DFT results

## tantalum manganese silicide Ta4MnSi3 [I4/mcm, No. 140]
r2SCAN results
calculated density: 11.86 g/cm^3
signed distance to the hull of all other phases (positive above): 19 meV atom⁻¹
cohesive energy of the solid: 6.74 eV/atom
density of states at the Fermi level: 0.31 per eV per atom

## NaAc2SbO6 [P2_1/c, No. 14]
r2SCAN results
calculated density: 7.96 g/cm^3
signed distance to the hull of all other phases (positive above): -53 meV atom⁻¹
cohesive energy of the solid: 5.59 eV/atom

## scandium indium selenide ScInSe3 [Cmc2_1, No. 36], (010) face
r²SCAN+rVV10 results
ionisation energy: 6.29 eV

## hexagonal-diamond germanium [P6_3/mmc, No. 194]
r2SCAN results
cell volume per atom: 22.8 A^3/atom
experimental value: Ge (Fd-3m): volume = 22.64 Å³/atom (298 K, diffraction)

## CdMn12Al7Si11O44(AsO4) [P1, No. 1], Va_O^0
r²SCAN+U results
change in net spin moment caused by a single vacancy: 0.00 μ_B

## cobalt manganese molybdenum nitride CoMn3MoN5 [P6_3mc, No. 186], compare: mixture
RPBE against the same mixture relaxed again results
RPBE reaction energy for formation from the competing phases: 80 meV atom⁻¹

## Ca4SiTe2 [Pnma], (001) surface
r2SCAN results
specific surface energy: 0.48 J/m2

## Mg-Zn-Sn compound Mg14ZnSn [P-6m2, No. 187]
r2SCAN results
net spin moment: 0.00 Bohr magnetons per atom

## scandium hafnium zirconium silicide Sc2Hf2ZrSi3 [Cmcm, No. 63], (001) face
r2SCAN results
specific surface energy: 1.80 J/m2

## titanium platinum aluminum silicide Ti7Pt8AlSi8 [F-43m, No. 216]
r2SCAN results
bulk modulus B: 178 GPa

## rubidium rhodium telluride RbRhTe2 [R-3m, No. 166]
r2SCAN results
calculated density: 6.24 g/cm^3
signed distance to the hull of all other phases (positive above): 12 meV atom⁻¹
cohesive energy of the solid: 3.40 eV/atom

## BeIn2SiS4 [P2/c, No. 13]
r2SCAN results
cell volume per atom: 23.8 A^3/atom

## TiSi10P12 (10-13) [P3m1, No. 156]
r2SCAN results
remark: may be polar
specific surface energy: 1.12 J/m2

## HgZn13Ga2Al2S16Cl8 [P-4, No. 81]
HSE06 results
computed Eg^SOC: 2.85 eV

## Ba2SnO4 [P4/mmm], element: O, temperature: 1200, vacancies: 2
PET-MAD corrected by r²SCAN, by classical dynamics results
log10 of the O tracer diffusion coefficient (or its upper bound) at 1200 K with 2% O vacancies, from MD with a DFT-corrected potential: -7.57 cm²/s
log₁₀ σ_O (ionic, 1200 K, 2% of O sites vacant, value or upper limit): -2.24 log₁₀ of S/cm
Arrhenius activation energy of oxygen diffusivity with 2% of oxygen sites unoccupied from MD simulations using a DFT-corrected machine-learning potential: 0.76 eV

## Mn2AlSiAs4 [I-4]
r2SCAN results
maximum magnetic moment on an individual atom: 4.13 μ_B
saturation magnetisation μ_0M_s: 0.57 T
absolute spin polarisation at the Fermi level: 100 %
min(E_non-FM) − EFM: 18 meV per magnetic atom

## scandium aluminum nitride Sc6Al2N [Fm-3m, No. 225], (111) face
r2SCAN results
remark: on (111), next to Al and Sc
adsorption energy ΔE_ads of H2 dissociated into neighboring fragments, calculated with r2SCAN: -1.69 eV

## Ti9Si12Se2S [F222, No. 22]
r2SCAN results
heat of formation: -0.76 eV/atom

## Ca7La16BeSn8O48 [P1]
HSE06 results
calculated density: 6.19 g/cm^3
signed distance to the hull of all other phases (positive above): 27 meV atom⁻¹

## silver magnesium telluride AgMg3Te4 [P-43m, No. 215]
the RPA on formation and cohesion (on r²SCAN's orbitals) results
RPA energy of formation ΔEf: -0.70 eV/atom
RPA atomization energy per atom: 2.66 eV/atom

## H4Si3O4 [P2_1, No. 4]
HSE06 results
computed bandgap: 7.30 eV

## scandium tantalum sulfide Sc3Ta2S10 [C2/m, No. 12]
r²SCAN+D4 results
bulk modulus B: 36 GPa

## TiC53 [F-43m]
HSE06 results
heat of formation: 0.24 eV/atom

## holmium digallide (103) [Imma, No. 74]
r2SCAN results
remark: on (103)
DFT-r2SCAN reaction barrier for H2 dissociation starting from the free molecule and clean surface: 0 eV